First-principles data

ordered LiTa<sub>0.5</sub>Nb<sub>0.5</sub>O<sub>3</sub> in No. 146 (at 6 GPa) was studied in GGA-PBEsol, where its cell volume per atom equals 10.4 Å^3/atom.
Within PET-MAD-S 1.6 (machine-learned potential), LiAg3H4F8 in R-3m (at 3 GPa) is found to have a cell volume per atom of 11.7 Å^3/atom.
When SnF4 (I4/mmm) at ambient pressure is measured, the volume is 13.01 Å³/atom (diffraction). Within PET-OMat-S+D3(BJ) (machine-learned potential), tin tetrafluoride in No. 139 (at 2 GPa) is found to have a cell volume per atom of 13.1 Å^3/atom.
Within PET-OMat-S (machine-learned potential), ordered In<sub>0.5</sub>Ga<sub>0.5</sub>N in No. 8 (+1.5% uniaxial strain along [001]) is found to have a cell volume per atom of 13.9 Å^3/atom.
In experiments on GaP (F-43m), the volume is 20.24 Å³/atom (diffraction). Within GGA-PBE, zinc-blende GaP in F-43m is found to have a cell volume per atom of 21.0 Å^3/atom.
In experiments on ZnSe (F-43m), the volume is 22.76 Å³/atom (diffraction). Within Stillinger-Weber (force field), zinc-blende ZnSe in No. 216 is found to have a cell volume per atom of 22.8 Å^3/atom.
ordered Ge<sub>0.5</sub>Si<sub>0.5</sub>N in No. 46 (at 2.5 GPa) was studied in revPBE+D3(BJ), where its cell volume per atom equals 11.0 Å^3/atom.
As measured, CuGaO2 (R-3m) at ambient pressure has a volume of 11.32 Å³/atom (diffraction). Within GGA-PBEsol, copper gallium oxide in No. 36 (at 5 GPa) is found to have a cell volume per atom of 11.0 Å^3/atom.
Within rev-vdW-DF2, Sn3GeSe4 in Pm (-1% biaxial strain in the (001) plane) is found to have a cell volume per atom of 25.9 Å^3/atom.
Within PET-MAD-S 1.6 (machine-learned potential), Ba<sub>4</sub>P<sub>2</sub>FCl in No. 12 (-0.5% biaxial strain in the (010) plane) is found to have a cell volume per atom of 32.6 Å^3/atom.
Within GGA-PBE, ZrMoN<sub>2</sub> in No. 166 is found to have a cell volume per atom of 11.2 Å^3/atom.
Within GGA-PBEsol, luzonite-type Ga<sub>0.75</sub>Al<sub>0.25</sub>As is found to have a cell volume per atom of 22.7 Å^3/atom.